{"formula": "corundum vanadium sesquioxide", "xc": "DFT-LDA", "net spin moment [μ_B/atom]": 0.4}
{"formula": "CoRh", "sg": "P-6m2, #187", "case": "biaxial ε∥ = +3%, (0001) plane", "xc": "MS2", "net spin moment [μ_B/atom]": 1.3}
{"formula": "ilmenite-type MnSnO3", "sg": "R-3", "xc": "SCAN", "net spin moment [μ_B/atom]": 0.0}
{"formula": "VSiCSn", "case": "atomically thin sheet", "xc": "GGA-PBE", "remark": "not the ground state", "net spin moment [μ_B/atom]": 0.6}
{"formula": "alpha-ferric oxide", "case": "biaxial ε∥ = +4.5%, (0001) plane", "xc": "r2SCAN meta-GGA", "net spin moment [μ_B/atom]": 0.0, "observed": "unstrained Fe2O3 (α (hematite), R-3c): saturation moment per atom 0.002 μB (in a saturating field, along perpendicular to [111], weak ferromagnetic moment of canted antiferromagnet)"}
{"formula": "C14 Fe2Sc", "sg": "P6_3/mmc, #194", "case": "biaxial ε∥ = +2%, (0001) plane", "xc": "DFT-LDA", "net spin moment [μ_B/atom]": 0.7, "observed": "Fe2Sc (P63/mmc): net moment 0.773 μB/atom (at 4 K, from magnetisation isotherms, on a powder)"}
{"formula": "CrAu4", "sg": "I4/m", "case": "-1% uniaxial strain along [100]", "xc": "GGA-PBEsol", "net spin moment [μ_B/atom]": 0.8}
{"formula": "NiCo", "sg": "Pm-3m, #221", "xc": "AM05", "net spin moment [μ_B/atom]": 1.1, "observed": "NiCo (alloy, Fm-3m): saturation moment per atom 1.235 μB (magnetic induction)"}
{"formula": "Au3Ir3Mn2", "sg": "P-4m2, #115", "case": "in the Mn2Co3Au3 lattice", "xc": "LDA (VWN)", "net spin moment [μ_B/atom]": 0.9}
{"formula": "MnTiPb2O6", "sg": "P4/mmm, #123", "xc": "DFT-LDA", "net spin moment [μ_B/atom]": 0.3}
{"formula": "Nb3CrS6", "sg": "P6_322, #182", "case": "biaxial ε∥ = +1.5%, (10-10) plane", "xc": "BLYP", "net spin moment [μ_B/atom]": 0.3, "observed": "unstrained Nb3CrS6 (sqrt3 x sqrt3 Cr-intercalated 2H-NbS2, P6322): saturation moment per atom 0.268 μB (single crystal, 2 K, M(H) magnetometry)"}
{"formula": "VBiTe4", "sg": "Cmmm, #65", "case": "P = 0.5 GPa", "xc": "GGA-PBE", "net spin moment [μ_B/atom]": 0.1}
{"formula": "YFe4Al8", "sg": "I4/mmm", "xc": "GGA-PBEsol", "net spin moment [μ_B/atom]": 0.4}
{"formula": "BaCaRu2O6", "sg": "I-42m", "case": "on the lattice of SrCaRu2O6", "xc": "SCAN", "net spin moment [μ_B/atom]": 0.0}
{"formula": "ReWSSe3", "sg": "P3m1, #156", "xc": "DFT-LDA", "net spin moment [μ_B/atom]": 0.0}
{"formula": "NiCo2Cu3", "sg": "P-3m1, #164", "xc": "r2SCAN meta-GGA", "net spin moment [μ_B/atom]": 0.7}